First-principles data

When lanarkite (Pb2SO5) is calculated with DFT-PBE, the calculated E_gap is 3.19 eV.
When a neutral O vacancy (site 3 of 4) in Li4SiO4 (P-1) (54-atom cell) is calculated with HSE06+D3(BJ), the calculated widest gap in the density of states around EF is 4.206 eV and the calculated energy gap between occupied and unoccupied states is 4.206 eV.
We ran HSE06@PBE on CdMgTe2 (P3m1) and found that its calculated E_gap is 2.12 eV.
When Ag2Cu3Al5(010) surface (C2/m) (8.3 Å thin film) is calculated with PET-OMat-S (machine-learned potential), the surface energy per unit area is 1.06 J/m2.
We ran DFT-PBEsol on the (11-20) surface plane of MoP (molybdenum phosphide) (P-6m2) (4.8 Å thin film) and found that its mean NN distance is 2.393 Å, its film thickness (nucleus to nucleus) is 3.675 Å and its shortest interatomic distance is 2.333 Å.
We ran PBE+D3(BJ) on Hf3S5Se (Cm) (remark: doubtful) and found that its electron effective mass m* is 0.54 m0.
When SnPbSTe(11-20) surface (R3m) (6.6 Å thin film) is calculated with DFT (LDA), the ionisation energy is 4.53 eV.
When a neutral Cu interstitial (Cu_i) in Na3Cl2Br (P-6m2) (24 atoms per supercell, pure elements as reference) is calculated with DFT-PBE, the energy of formation is 3.46 eV.
We ran DFT-PBEsol on Hg4TeSO8 (P2) and found that its hole eff. mass (directional harmonic avg.) is 0.562 m0.
As measured, the (0001) surface of Zn (P63/mmc) has a surface energy of 0.575 J/m² (hcp, single crystal, (0001) face, cleavage). When the (0001) surface of hcp Zn (P63/mmc) (16.8 Å film) is calculated with DFT-PBEsol (remark: doubtful), the surface energy per unit area is 0.55 J/m2.
When Lu2AlGaB8 (Amm2) is calculated with DFT (LDA) (remark: doubtful), the electronic density of states near the Fermi level (within about 0.4 eV) is 0.124 states/eV per atom.
When Cu substituting for Co (site 1 of 2) in Co2Si (Pnma) (1 in 16) is calculated with SevenNet-0 (machine-learned potential), the substitution energy E_sub is 0.68 eV.
When TiNbCN (P4/mmm) is calculated with DFT-PBE, the ΔHf is -1.12 eV/atom.
When a 2D sheet of Bi4SeS5 (Pm) (1L) is calculated with revPBE+D3 (remark: doubtful), the ionisation energy is 6.12 eV.
When LaRh2InSb(100) surface (I4mm) (4.4 Å thin film) is calculated with DFT-PBEsol, the calculated E_gap is 0.00 eV.
When Hf2ZrS6 (R-3) is calculated with r2SCAN+rVV10, the calculated minimum direct band gap is 1.772 eV.
When a neutral In vacancy defect (Vac_In) in InAlSb2 (P-4m2) (32 atoms per supercell, pure elements as reference) is calculated with DFT-r2SCAN, the energy of formation is 2.95 eV.
When Sn2SiGeSe8 (P-1) is calculated with DFT-r2SCAN (remark: doubtful: it includes the strain energy of another functional's geometry), the ΔHf is -0.11 eV/atom.
When NaLaHfZrO6 (Cm) is calculated with DFT (LDA) (remark: doubtful: it includes the strain energy of another functional's geometry), the mixing energy relative to NaLaZr2O6 and NaLaHf2O6 in the Imm2 structure is 0.250 meV per atom.
We ran DFT (LDA) on polar orthorhombic zirconium dioxide(100) surface (7.8 Å thin film) and found that its ionisation energy is 7.66 eV.
When a sheet of MgSn3O4 (I4mm) (1 layer) is calculated with HSE06@PBE, the calculated minimum direct band gap is 3.456 eV.
When In2TeSe (Pmn2_1) is calculated with MACE-MPA-0+D3(BJ) (machine-learned potential), the VRH shear modulus G is 12.46 GPa, the VRH Young's modulus is 31.86 GPa and the νH is 0.278.
When P substituting for Te (site 3 of 4) in Cd5SeTe4 (Cm) (1 in 12) is calculated with DFT-PBE, the substitution energy E_sub is 1.53 eV.
We ran DFT-r2SCAN on Ti2NbN3 (I4/mmm) (remark: doubtful: it includes the strain energy of another functional's geometry) and found that its ΔHf is -1.69 eV/atom.
When L10 NiFe(110) surface (P4/mmm) (10.5 Å thin film) is calculated with DFT-PBEsol, the mean NN distance is 2.444 Å, the film thickness (nucleus to nucleus) is 8.713 Å and the shortest interatomic distance is 2.421 Å.
When a neutral C interstitial (C_i) in WC-type tantalum nitride ((0001)-oriented, in-plane biaxial strain of -1%, supercell size 36 atoms) is calculated with DFT-PBEsol, the largest atomic shift in the host crystal is 0.737 Å.
Experiment gives the (110) surface of CdTe (F-43m) an ionisation energy of 5.78 eV ((110) face). We ran DFT-r2SCAN on the (110) surface plane of CdTe (cadmium telluride) (4.6 Å thin film) and found that its ionisation energy is 5.56 eV.
When the (010) surface plane of CrB4 (chromium tetraboride) (Pnnm) (8.2 Å thin film) is calculated with DFT-PBEsol, the workfunction is 5.95 eV.
Experimentally, bulk In2S3 (I41/amd) has a band gap of 2.1 eV. When a 2D sheet of In2S3 (indium(III) sulfide) (R-3m) (2 layers thick) is calculated with DFT-PBE, the calculated E_gap is 0.96 eV.
When SnPtS2Se2 (C2/m) is calculated with DFT-PBE (remark: doubtful: the gap is so narrow that the bands may be inverted), the hole eff. mass (directional harmonic avg.) is 0.360 m0.
When fluorite-type Al2Cu(110) surface (6.1 Å thin film) is calculated with DFT-PBE, the surface energy per unit area is 1.24 J/m2.
When HfZr2N3 (I4/mmm) is calculated with r2SCAN+rVV10, the electronic density of states near the Fermi level (within about 0.4 eV) is 0.282 states/eV per atom.